Computed values

Formula & Symmetry & System & Theory & Remark & Computed energy band gap [eV] & experimental value \\
\hline
cubic LaIn$_{3}$(111) surface & Pm-3m, no. 221 & film thickness 13.9 Å & vdW-DF-C09 & - & 0.00 & bulk LaIn3 (Pm-3m): band gap 0 eV (a metal, no gap) \\
monoclinic Ti$_{4}$Ni$_{4}$Si$_{3}$Ge & Pm, no. 6 & - & RPBE & - & 0.00 & - \\
tetragonal ordered Mg$_{0.75}$Zn$_{0.25}$O(110) surface & P4/mmm, no. 123 & film thickness 10.7 Å & DFT-PBE & - & 2.35 & - \\
vacancy-ordered double perovskite rubidium hexachloropalladate(111) surface & Fm-3m, no. 225 & film thickness 5.7 Å & HSEsol & - & 2.72 & - \\
Zn3SO2 & Cmc21 & (110) surface, 5.1 Å film & DFT (r2SCAN) & - & 2.46 & - \\
TaNbTe4Se4 & P2 & - & DFT (r2SCAN) & - & 0.00 & - \\
alpha-tin selenide & Pnma, no. 62 & two-dimensional structure, 1 monolayer & HSE06@PBE & doubtful: the step to a band edge, which was taken from another method's bands, may not hold here & 1.35 & SnSe (alpha phase, Pnma): band gap 1.4 eV (few layers, film, 6 layers, 4.2 K, scanning tunneling spectroscopy) \\
corundum-type indium oxide(10-11) surface & - & film thickness 9.2 Å & HSEsol & - & 2.15 & bulk In2O3 (corundum type, R-3c): band gap 3.0 eV (approximate) \\
tetragonal LaSi$_{2}$NbO$_{8}$(100) surface & I-4m2, no. 119 & film thickness 6.9 Å & HSE06@PBE & - & 4.54 & - \\
CuAl2 & Cmmm & (010) surface, 17.4 Å film & DFT-PBEsol & - & 0.00 & bulk CuAl2 (CuAl2 type, I4/mcm): band gap 0 eV (a metal, no gap) \\
tetragonal NaZn$_{2}$Ga$_{2}$(100) surface & I4/mmm, no. 139 & film thickness 7.9 Å & DFT (LDA) & - & 0.00 & - \\
monoclinic ordered Mg$_{2.5}$Zn$_{2.5}$Ag & Pm, no. 6 & - & DFT-PBEsol & - & 0.00 & - \\